Computed values

Task: estimate the PET-OMat-S (machine-learned potential) result for GeSb2S2Te2 [Imm2].
Answer: average volume per atom 29.2 Å3/atom

Q: What does PET-OMat-S (machine-learned potential) give for AuAgCu2In2 [P-6m2]?
A: The average volume per atom is 18.0 Å3/atom.

Q: What does r²SCAN+rVV10 give for WMoSe4 [P2_1/m]?
A: The average volume per atom is 21.3 Å3/atom.

Q: What does PBE give for Heusler FeCo2In (at 9 GPa)?
A: The average volume per atom is 12.7 Å3/atom.
When FeCo2In (Fm-3m) at ambient pressure is measured, the volume is 11.67 Å³/atom (diffraction).

Q: What does PBE+D3(BJ) give for Ba2CuS3 [P-6]?
A: The average volume per atom is 34.1 Å3/atom.

Task: estimate the PET-OMat-S (machine-learned potential) result for FeCoB2 [Amm2].
Answer: average volume per atom 7.9 Å3/atom

Task: estimate the PET-MAD-S 1.6 (machine-learned potential) result for LuAgPF [R3m].
Answer: average volume per atom 16.5 Å3/atom

Task: estimate the CHGNet 0.3.0 (machine-learned potential) result for Mg4Zn3O7 [R3m] (at 2 GPa).
Answer: average volume per atom 9.7 Å3/atom

Task: estimate the PBEsol result for MgCdCu4Si2Se8 [Pm] (+1% biaxial strain in the (001) plane).
Answer: average volume per atom 22.0 Å3/atom

Task: estimate the EAM (force field) result for W (wolfram) (-1% biaxial strain in the (110) plane).
Answer: average volume per atom 15.3 Å3/atom
In the lab, unstrained W (Im-3m) shows a volume of 15.85 Å³/atom (diffraction).

Q: What does SevenNet-0 (machine-learned potential) give for YInAl2O6 [R32]?
A: The average volume per atom is 10.4 Å3/atom.

Task: estimate the CHGNet 0.3.0 (machine-learned potential) result for rock salt gallium mononitride [Fm-3m].
Answer: average volume per atom 9.8 Å3/atom
Experiment gives GaN (P63mc) a volume of 11.52 Å³/atom (diffraction).